Calculated properties

B2 CoFe (Pm-3m) by MACE-MPA-0 (machine-learned potential) -> V/N 11.7 Å³/atom [observed: volume = 11.66 Å³/atom (diffraction)]
Sn2SSe3 (P3m1) by r2SCAN+D3(BJ) -> formation energy per atom -0.18 eV per atom
tetragonal Sc$_{4}$LiAg$_{3}$ (P4/mmm) by LAK -> DOS near E$_{F}$ (about ±0.2 eV) 0.762 states/eV per atom
C4H5F3O3 (P-1), at 6 GPa by rMS-RPBEl -> calculated minimum direct band gap 5.344 eV
rhombohedral KInSe$_{2}$ (R$\bar{3}$m) by GGA-PBEsol -> m$_{h}$* (harmonic average over directions) 0.532 m_0, shear modulus (VRH average) 20.91 GPa, E$_{VRH}$ 53.33 GPa, C11 71.58 GPa, C12 29.91 GPa
Sc3Zr2Co2 (C2/m) by MACE-MPA-0 (machine-learned potential) -> V/N 19.6 Å³/atom
ScTiRu (P-62m) by r2SCAN+rVV10 -> V/N 17.6 Å³/atom
triclinic C$_{24}$H$_{56}$BiI$_{9}$N$_{4}$ (P$\bar{1}$), uniaxial [010] strain of -1.5% by r²SCAN (remark: doubtful: the cell isn't fully relaxed) -> m$_{h}$* (harmonic average over directions) 2.827 m_0, elastic strain energy 0.116 meV atom⁻¹, uniaxial stress (tension positive) -0.200 GPa